Simulation summary

Crystal, Space group, Case, Functional, Result, observed
HfTiIr2Co2Ga2, P-4m2, keeping the HfMnIr2Co2Ga2 lattice, DFT-PBEsol, magnetic moment 0.23 μ_B/atom, -
CaGa4O7, C2/c, +1.5% uniaxial strain parallel to [010], DFT-r2SCAN, volume per atom 13.7 Å³ per atom, unstrained CaGa4O7 (C2/c): volume = 13.36 Å³/atom (diffraction)
ordered Ga0.625Al0.375P, Amm2, -2% uniaxial strain parallel to [001], MACE-MPA-0 (machine-learned potential), volume per atom 20.7 Å³ per atom, -
germane, C2/c, pressurized to 2 GPa, r2SCAN+rVV10, harmonic mean of the directional hole effective masses 0.843 m₀, -
SrCF, C2/m, "-4.5% biaxial strain in the (001) plane, other dimensions held", DFT-r2SCAN, calculated direct band gap 3.985 eV, -
Ge3S2Te4, P3m1, pressurized to 1 GPa, vdW-DF3-opt2, volume per atom 24.1 Å³ per atom, -
PdRu8, I4/mmm, -, DFT-r2SCAN, bulk modulus K 307 GPa, -
Ca2ZnO3, P-3m1, -, DFT (LDA), electron band mass 0.38 m₀, -
HfWZr2C4, R-3m, -, DFT-r2SCAN, calculated density 10.15 g/cm3; mean NN distance 2.279 Å; unit cell dimension a 3.249 Å; c-axis length 31.82 Å; Hf-site bond length averaged over the 6 nearest neighbours 2.306 Å, -
RbCdCl2Br, P4/mmm, keeping the CsCdCl2Br lattice, BLYP, calculated energy gap 0.94 eV, -
AlAsSiS, P3m1, "biaxially strained by +1% in the (0001) plane, cell otherwise fixed", r2SCAN+D3(BJ), threshold energy for strong absorption (10 per micrometer) 2.821 eV; reflectance (589 nm) 26.87 %; n(589 nm) 3.153; extinction coefficient k at 589 nm 0.003; n(193 nm) 2.559; extinction coefficient k at 193 nm 2.121, -
AlB3N4, Imm2, -, DFT-r2SCAN, electron band mass 0.70 m₀, -
CdHg3STe3, Pmm2, -, DFT-PBEsol, formation energy per atom -0.22 eV/atom, -
HfZr3Co4Pt4In4, P-43m, ferromagnetic alignment, DFT-HSE06, magnetic moment 0.50 μ_B/atom, -
hexagonal lanthanum oxide, -, -, DD-PBE0, calculated direct band gap 5.824 eV, "La2O3 (C-form, Ia-3): optical gap = 5.6 eV (film, onset of strong absorption, UV absorption edge)"
WFe2Ni, P4/mmm, -, r2SCAN-L, volume per atom 11.9 Å³ per atom, -